Calculated properties

We ran PET-OMAD-S (machine-learned potential) on the (11-20) surface of Si4C (R-3m) (7.0 Å film) and found that its γ_surf is 1.1 J m⁻².

When the (112̄0) face of AsRhSr (P6₃/mmc) (6.2 Å thick film) is calculated with LDA, the work function is 2.9 eV.

We ran r2SCAN on As₂Ni₇Te (I4/mmm) and found that its lattice parameter along the a axis is 3.831 angstrom, its unit cell dimension c is 17.78 angstrom, its crystallographic density Dx is 8.758 g/cc, its mean nearest-neighbour distance is 2.385 angstrom and its minimum atomic pair distance r_min is 2.323 angstrom.

When the (112̄0) face of BiCoCuSn (P3m1) (6.1 Å thick film) is calculated with BEEF-vdW, the work function is 4.5 eV.

When a v(Zr)⁰ center in Br₆CuZr (C2) (supercell size: 32 atoms) is calculated with BEEF-vdW, the M_tot per cell is 1.994 Bohr magnetons and the highest spin magnetic moment among all atomic sites is 0.391 Bohr magnetons.

When a thin (110)-oriented layer of C₂Ce (slab thickness of about 10 Å) is calculated with PBEsol, the DOS within ~0.2 eV of EF is 1.764 states/eV per atom.

We ran r2SCAN on Ca substituting for Sr in BaSrAg2Te2F2 (P4mm) (1 in 4) and found that its substitution energy is 0.5 eV.

When a neutral Cu interstitial in Sr5Cu2O8 (I4/mmm) (45-atom cell) is calculated with r2SCAN, the maximum change in position of a host atom is 0.831 angstrom.

We ran rev-vdW-DF2 on ScTeCl (Pmmn) and found that its volume is 28 Å3/atom.

Experiment gives CNb (Fm-3m) a shear modulus of 182 GPa and a Young's modulus of 429 GPa (polycrystal, 300 K, nanoindentation). When CNb (P6̄m2) is calculated with HSE06, the DOS within ~0.4 eV of EF is 0.599 states/eV per atom, the G_VRH is 105.9 GPa, the modulus of elasticity (Hill average) is 283.7 GPa, the single-crystal elastic constant C11 is 509.5 GPa, the single-crystal elastic constant C12 is 173.2 GPa and the single-crystal elastic constant C13 is 137.1 GPa.

When a neutral Nb vacancy (3-fold site) in Nb5B2As (Fmmm) (32-atom cell) is calculated with HSE12s, the DOS within ~0.4 eV of EF is 0.300 states/eV per atom.

When the (101) surface of Cu2ZrF8 (I422) (4.7 Å film) is calculated with HSE06, the VBM depth below vacuum is 9.2 eV.

When AuBe5-type HfNi₅ is calculated with PBEsol, the enthalpy of formation is -0.4 eV per atom.

We ran LDA on a (100) film of Ta4N5 (about 14 Å thick, with C for the outermost N) and found that its work function is 3.8 eV.

We ran r2SCAN on a Va(O)⁰ center (site 5 of 6) in O₆Sc₂VZn (P1) (vs. pure elements, 30 atoms/cell) and found that its formation enthalpy is 5.2 eV.

When the (001) face of O₃VY (Pnma) (7.8 Å thick film) is calculated with HSE06, the VBM depth below vacuum is 4.5 eV.

We ran HSE06 on the (11-20) surface of VPdS2 (P-6m2) (7.7 Å film) and found that its work function is 4.8 eV.

We ran PBEsol on SbTeY₂ (P4/mmm) (remark: doubtful) and found that its DOS within ~0.4 eV of EF is 0.359 states/eV per atom.

When the (11-20) surface of SnGe3S2Se2 (R3m) (5.9 Å film) is calculated with LDA, the γ_surf is 0.5 J m⁻².

We ran HSE06 on Mo₂Ta₃W₄ (P3̄m1) and found that its DOS within ~0.2 eV of EF is 0.349 states/eV per atom.

When the (010) surface of CsAsH2 (Cm) (11.9 Å film) is calculated with HSE06, the VBM depth below vacuum is 4.0 eV.

When AsBa₃Be₃H₃P₂ (R3) is calculated with HSE06, the volume is 18 Å3/atom.

When the (100) surface of ScZr2Zn5 (I4/mmm) (11.1 Å film) is calculated with BEEF-vdW, the DOS within ~0.2 eV of EF is 0.772 states/eV per atom.

When AlCoIrTi (P4mm) is calculated with MACE-MPA-0 (machine-learned potential) (remark: without LO-TO splitting), the maximum zone-center phonon frequency (no LO-TO splitting) is 370 cm⁻¹.